Simulation summary

We ran AM05 on Ba1 Cu1 La1 O4 (space group I4mm, No. 107) (+3% biaxial strain in the (001) plane, other dimensions held) and found that its D(E) averaged from about 0.2 eV below to about 0.2 eV above E_F is 0.267 states/eV per atom.
When Ag1 W5 (space group Cmmm, No. 65) (+2% biaxial strain in the (001) plane, other dimensions held) is calculated with HISS, the D(E) averaged from about 0.2 eV below to about 0.2 eV above E_F is 0.543 states/eV per atom, the strain energy per atom is 26.62 meV per atom and the mean in-plane stress σ_∥ (positive = tensile) is 12.51 GPa.
We ran DFT (PBEsol) on Ag1 In5 (space group P4/mmm, No. 123) and found that its D(E) averaged from about 0.2 eV below to about 0.2 eV above E_F is 0.449 states/eV per atom.
We ran DFT (PBEsol) on Au2 Cd1 La1 (space group Fm-3m, No. 225) and found that its D(E) averaged from about 0.2 eV below to about 0.2 eV above E_F is 0.763 states/eV per atom and its average Fermi velocity is 5.646 10⁵ m/s.
We ran HSE06 hybrid DFT on RbSrMgIn (space group F-43m) (on the lattice of BaSrMgIn) and found that its D(E) averaged from about 0.2 eV below to about 0.2 eV above E_F is 0.780 states/eV per atom and its average Fermi velocity is 5.039 10⁵ m/s.
When L12 Fe3Ge is calculated with mBEEF, the D(E) averaged from about 0.2 eV below to about 0.2 eV above E_F is 0.483 states/eV per atom, the average Fermi velocity is 4.593 10⁵ m/s, the spin polarisation of the electronic states near the Fermi level is 8.20 % and the largest atomic spin magnetic moment is 2.587 μB. Measurements on it find an ordered moment of 2.2 μB (for Fe, by magnetisation measurements).
When N1 P1 Sc2 (space group P4/mmm, No. 123) (at 4.5 GPa) is calculated with rVV10, the D(E) averaged from about 0.2 eV below to about 0.2 eV above E_F is 0.076 states/eV per atom.
We ran r2SCAN meta-GGA on C1 N2 Ti4 (space group I4/mmm, No. 139) and found that its D(E) averaged from about 0.2 eV below to about 0.2 eV above E_F is 0.587 states/eV per atom.
We ran DFT (PBEsol) on AgCuSn2 (space group P4/mmm) and found that its D(E) averaged from about 0.2 eV below to about 0.2 eV above E_F is 0.351 states/eV per atom, its average Fermi velocity is 9.591 10⁵ m/s, its elastic stiffness constant C11 is 93.98 GPa, its elastic stiffness constant C12 is 74.52 GPa, its elastic stiffness constant C13 is 69.76 GPa and its elastic stiffness constant C33 is 110.0 GPa.
When Pd1 Sb2 Ti6 (space group P-62m, No. 189) is calculated with LAK, the D(E) averaged from about 0.2 eV below to about 0.2 eV above E_F is 0.747 states/eV per atom.
We ran HSE06 hybrid DFT on Ag2 Al3 Ti1 (space group Pm, No. 6) (on the lattice of TiCu2Al3) and found that its D(E) averaged from about 0.2 eV below to about 0.2 eV above E_F is 0.261 states/eV per atom.
We ran mBEEF on In1 Sr4 Zn1 (space group P4/mmm, No. 123) (+2.4% uniaxial strain along [001]) and found that its D(E) averaged from about 0.2 eV below to about 0.2 eV above E_F is 0.810 states/eV per atom.